When trigonal ZrSiC2 (P3m1, no. 156) (P3m1 chemical order, 12% hetero-pairs) is calculated with GLLB-SC, the calculated energy gap is 1.27 eV.
When tetragonal Pb4As (I4/mmm, no. 139) (shear strain of +3% between the [100] and [001] directions) is calculated with PBE, the calculated energy gap is 0.00 eV.
We ran PBEsol on trigonal Cd5ZnS3Se3 (P3m1, no. 156) and found that its calculated energy gap is 0.56 eV.
When a 2D sheet of BiSbSeTe2 (in-plane uniaxial ε = +1.5%, ⊥ shortest lattice translation) is calculated with PBEsol, the calculated energy gap is 0.59 eV.
When In3Ga5N8 (P3m1) is calculated with r2SCAN, the calculated energy gap is 0.52 eV.
We ran PBE on orthorhombic CoNiGeSi (Pmc21, no. 26) (-3% [001] uniaxial strain) and found that its calculated energy gap is 0.00 eV.
We ran GFN1-xTB (tight binding) on tetragonal PbSi9 (I-4, no. 82) and found that its calculated energy gap is 0.27 eV.
When CuCr2S2Te2 (Cm) (-2.25% biaxial strain in the (100) plane) is calculated with HSE06, the calculated energy gap is 0.00 eV.
We ran PBE on trigonal Mg3SSeTe (P3m1, no. 156) and found that its calculated energy gap is 1.45 eV.
We ran LDA on PtCo2NiSi8 (P4/mmm) (at 4 GPa) and found that its calculated energy gap is 0.00 eV.
When orthorhombic SbNbO4 (Pnna, no. 52) is calculated with HSE06@PBE, the calculated energy gap is 3.88 eV. In the lab, SbNbO4 (Pna21) shows a band gap of 3.1 eV (powder, diffuse reflectance).
We ran PW91 on a 2D sheet of VReSe2S2 (in-plane uniaxial ε = -0.5%, ⊥ shortest lattice translation) and found that its calculated energy gap is 1.06 eV.
We ran PBEsol on cubic CsSnBr3 (Pm-3m, no. 221) (at 0.5 gigapascals) and found that its calculated energy gap is 0.43 eV.
When perovskite RbMnF3 (biaxially strained by +2.4% in the (001) plane, cell otherwise fixed) is calculated with r2SCAN, the calculated energy gap is 3.69 eV.
We ran vdW-DF-cx on trigonal SnGe3 (P3m1, no. 156) (ε_biax = +1% in the (11-20) plane) and found that its calculated energy gap is 0.00 eV.
We ran B3PW91 on PbGeCSi (P3m1) (-3.6% biaxial strain in the (0001) plane) (remark: doubtful: the step to a band edge, which was taken from another method's bands, may not hold here) and found that its calculated energy gap is 0.37 eV.